HfAuGa [P-6m2], +1.5% biaxial strain in the (0001) plane by DFT-PBEsol -> density of states N(E) averaged over approximately EF ± 0.2 eV 0.483 states/eV per atom
ZrSnSSe3, two-dimensional crystal by DFT-HSE06 (remark: doubtful) -> CBM depth below vacuum 5.80 eV
ScCu2InO4 [P-3m1, #164], -1.5% biaxial strain in the (0001) plane by DFT-r2SCAN -> strain energy Es 4.577 meV per atom, mean biaxial stress (tension positive) -3.482 GPa
In3Ga2AlP6 [P3m1, #156] by DFT-PBEsol -> lattice constant a 4.004 Å, c-axis length 19.66 Å, density 4.238 g/cm^3, average nearest-neighbor distance ⟨dNN⟩ 2.412 Å, shortest Ga–neighbor distance in the first coordination shell 2.346 Å, longest Ga–X distance (X = first-shell neighbor) 2.423 Å
MnCoB2P2 [Pm, #6] by DFT-PBEsol -> density of states N(E) averaged over approximately EF ± 0.2 eV 0.592 states/eV per atom, spin polarization P close to the Fermi level -1.97 %, maximum local spin moment 0.562 μB
BaMg2Bi2 [P-3m1, #164], +2.4% uniaxial strain along [0001], other dimensions held by GW (G0W0@LDA) -> calculated bandgap 1.07 eV
Fe2Co3Pt3 [P4mm, #99] by DFT-PBEsol -> total magnetic moment per atom 1.45 μB per atom
ordered PbS0.25Se0.5Te0.25 [Cm, #8], -0.75% biaxial strain in the (100) plane by DFT-PBEsol -> longest Se–X distance (X = first-shell neighbor) 3.087 Å, strain along the (100) plane normal 0.831 %
beta-InSe [P63/mmc] by PBE+D4 -> V/N 29.7 Å³ per atom
VMoH [Cm, #8], on the lattice of TiMoH by DFT (LDA) -> density of states N(E) averaged over approximately EF ± 0.2 eV 0.427 states/eV per atom, mean carrier speed at the Fermi energy 5.000 10⁵ m/s
ordered Cd0.75Zn0.25Se [Pm, #6] by DFT (LDA) (remark: without LO-TO splitting) -> maximum zone-center phonon frequency (no LO-TO splitting) 227 cm^-1
TiOCl, two-dimensional crystal by DFT-PBEsol (remark: doubtful: the cells may be in different spin or electronic states, so their differences needn't come from the stated change) -> average nearest-neighbor distance ⟨dNN⟩ 2.127 Å, thickness between the outermost atoms 4.930 Å, lattice constant a 3.214 Å, lattice parameter b 3.981 Å, average nearest-neighbor distance at the 4-coordinate Ti site 2.027 Å
SnOS [P213], +1% uniaxial strain along [110] by PET-OMat-S (machine-learned potential) -> V/N 16.4 Å³ per atom
PdGeO2 [R-3m], +2.4% biaxial strain in the (0001) plane by DFT-r2SCAN -> calculated bandgap 0.00 eV
CrNbVN3 [P-62m, #189] by revPBE (remark: doubtful: it includes the strain energy of another functional's geometry) -> total energy with respect to the P-6-ordered phase -1.379 meV per atom
CoCuAl [Pm, #6], at 5 GPa by DFT-PBE -> longest Al–X distance (X = first-shell neighbor) 2.803 Å, volumetric change -3.278 %
LaLuO3 [R-3c, #167] by DFT-r2SCAN -> lowest optical phonon frequency at Γ (imaginary shown as negative) -105.6 cm^-1
ordered Ga0.5Al0.5P [Pmn21, #31], +3% biaxial strain in the (001) plane, other dimensions held by DFT-PBEsol -> average nearest-neighbor distance ⟨dNN⟩ 2.406 Å, shortest Al–neighbor distance in the first coordination shell 2.410 Å, longest Al–X distance (X = first-shell neighbor) 2.415 Å
GeSi2 [P3m1, #156], -2.4% biaxial strain in the (11-20) plane, other dimensions held by PET-OMAD-S (machine-learned potential) -> strain energy Es 15.30 meV per atom, mean biaxial stress (tension positive) -5.152 GPa
TiNiSi4 [R-3m, #166] by DFT-PBEsol -> V/N 14.4 Å³ per atom
wurtzite GaN [P63mc], +1.2% biaxial strain in the (0001) plane by Stillinger-Weber (force field) -> V/N 11.7 Å³ per atom [measured: unstrained GaN (P63mc): volume = 11.52 Å³/atom (diffraction)]
ordered GaP0.5Sb0.5 [R-3m, #166] by DFT-PBE -> calculated bandgap 0.00 eV
In3PAs2 [I-4m2, #119] by r2SCAN+rVV10 -> Debye temperature derived from elastic moduli 263.4 K
cubic CsPbBr3, +2.4% uniaxial strain along [110], other dimensions held by CHGNet 0.3.0 (machine-learned potential) -> strain energy Es 1.574 meV per atom, σ_uniaxial (tensile > 0) 0.454 GPa